First-principles data

[SevenNet-l3i5 (machine-learned potential)] Zr3Ti3In2C2 (Pmmm): B0 = 139 GPa
[PET-OMAD-S (machine-learned potential)] half-Heusler PtSbSc (F-43m): B0 = 110 GPa
[r2SCAN+D3(BJ)] CdGaIn3O8Zn (R3m): B0 = 160 GPa
[EAM (force field)] Co2Fe2Pd3 (I4mm): B0 = 179 GPa
[GGA-PBE] NaLaSn2O6 (Fm-3m), at 12 GPa: B0 = 207 GPa
[PET-OMat-S (machine-learned potential)] La3InB (Pm-3m), on the lattice of La3InC: B0 = 52 GPa
[PET-OMAD-S (machine-learned potential)] AuCuSn2 (P-3m1): B0 = 85 GPa
[GGA-PBEsol] rock-salt chromium nitride (remark: not the ground state): B0 = 211 GPa [experimental value: bulk modulus 257 GPa (powder, 300 K, synchrotron X-ray diffraction in a large-volume press)]